Calculated properties

When MgCdY6Al4 (#123) (superlattice with 1/1 periodicity) is calculated with r²SCAN (remark: doubtful: differences from other cells or methods may come from unequal k-meshes, smearings or other settings), the lattice constant a is 3.625 Å, the lattice constant c is 22.36 Å, the mean distance from Mg to its 14 nearest neighbours is 3.439 Å and the mean distance from Cd to its 14 nearest neighbours is 3.413 Å.
When TiMoSe2Te2 (#156) is calculated with r2SCAN+rVV10, the lattice constant a is 3.520 Å, the lattice constant c is 26.90 Å, the density is 6.407 g/cm³, the mean distance to the nearest neighbour is 2.634 Å and the mean distance from Ti to its 6 nearest neighbours is 2.619 Å.
We ran HSE06+D3 on a nanosheet of LuOBr (parallel-stacked bilayer, Br on top of Br) and found that its lattice constant a is 3.749 Å, its mean distance to the nearest neighbour is 2.450 Å, its height between the outermost atoms is 17.01 Å and its spacing of the two layers' centres is 10.41 Å.
We ran HSE06 on Pb2Cd2S3Se (R3m) and found that its lattice constant a is 4.075 Å, its lattice constant c is 39.95 Å, its density is 7.061 g/cm³, its mean distance to the nearest neighbour is 2.824 Å and its mean distance from Cd to its 6 nearest neighbours is 2.790 Å.
When SrPd2Ga (#59) is calculated with r²SCAN, the lattice constant a is 4.318 Å, the lattice constant b is 6.925 Å, the lattice constant c is 5.869 Å, the density is 7.006 g/cm³, the mean distance to the nearest neighbour is 2.715 Å and the mean distance from Pd to its 6 nearest neighbours is 2.664 Å.
When rutile TiO2 is calculated with HSE06, the lattice constant a is 4.581 Å, the lattice constant c is 2.944 Å, the density is 4.293 g/cm³, the mean distance to the nearest neighbour is 1.939 Å and the mean distance from Ti to its 6 nearest neighbours is 1.952 Å. Experimentally, it has a = 4.58 Å (rutile) and a density of 4.1 g/cm³ (rutile, powder).
When Au2Cu (Cmcm) is calculated with PBEsol, the lattice constant a is 3.652 Å, the density is 16.61 g/cm³, the mean distance to the nearest neighbour is 2.668 Å and the mean distance from Cu to its 12 nearest neighbours is 2.778 Å.
We ran r²SCAN on CuAuSn (#139) and found that its lattice constant a is 4.120 Å, its lattice constant c is 12.79 Å, its density is 11.60 g/cm³, its mean distance to the nearest neighbour is 2.685 Å and its mean distance from Au to its 9 nearest neighbours is 2.786 Å.
When HfIr (P4/mmm) is calculated with r²SCAN, the lattice constant a is 3.078 Å, the lattice constant c is 3.628 Å, the density is 17.91 g/cm³, the mean distance to the nearest neighbour is 2.833 Å and the mean distance from Hf to its 12 nearest neighbours is 2.915 Å.
When Cr2CoB2 (#71) is calculated with r²SCAN, the lattice constant a is 3.008 Å, the lattice constant b is 4.343 Å, the lattice constant c is 6.586 Å, the density is 7.122 g/cm³, the mean distance to the nearest neighbour is 1.967 Å and the mean distance from Co to its 4 nearest neighbours is 1.988 Å.
We ran r²SCAN on BaCdSb2 (#129) and found that its lattice constant a is 4.571 Å, its lattice constant c is 12.44 Å, its density is 6.303 g/cm³, its mean distance to the nearest neighbour is 3.177 Å and its mean distance from Ba to its 12 nearest neighbours is 3.776 Å. Measurements on BaCdSb2 (SrZnBi2 type, I4/mmm) find a density of 6.56 g/cm³ (single crystal, X-ray density, X-ray diffraction).
When ordered Zr2Se0.5S0.5 (#12) is calculated with r²SCAN, the lattice constant a is 24.96 Å, the lattice constant b is 3.481 Å, the lattice constant c is 6.033 Å, the density is 6.213 g/cm³, the mean distance to the nearest neighbour is 2.695 Å and the β of the conventional cell is 103.9 °.
When ordered WSi0.5Ge1.5 (#38) is calculated with r²SCAN, the lattice constant a is 4.662 Å, the lattice constant b is 4.662 Å, the lattice constant c is 8.085 Å, the density is 11.60 g/cm³, the mean distance to the nearest neighbour is 2.642 Å and the mean distance from W to its 10 nearest neighbours is 2.687 Å.
When VW3 (#71) is calculated with r²SCAN, the lattice constant a is 3.130 Å, the lattice constant b is 4.425 Å, the lattice constant c is 8.820 Å, the density is 16.38 g/cm³, the mean distance to the nearest neighbour is 2.700 Å and the mean distance from V to its 8 nearest neighbours is 2.703 Å.
We ran r²SCAN on beta-MoB2 and found that its lattice constant a is 3.016 Å, its lattice constant c is 20.89 Å, its density is 7.118 g/cm³, its mean distance to the nearest neighbour is 1.935 Å and its mean distance from Mo to its 10 nearest neighbours is 2.339 Å. As measured, it has a = 3.008, c = 20.886 Å (powder, 300 K, X-ray diffraction) and a density of 7.12 g/cm³ (rhomb).
When a nanosheet of GeSb2Se4 (parallel-stacked bilayer, Se on top of Se) is calculated with r2SCAN+rVV10, the lattice constant a is 3.968 Å, the mean distance to the nearest neighbour is 2.763 Å, the height between the outermost atoms is 24.64 Å and the spacing of the two layers' centres is 14.17 Å.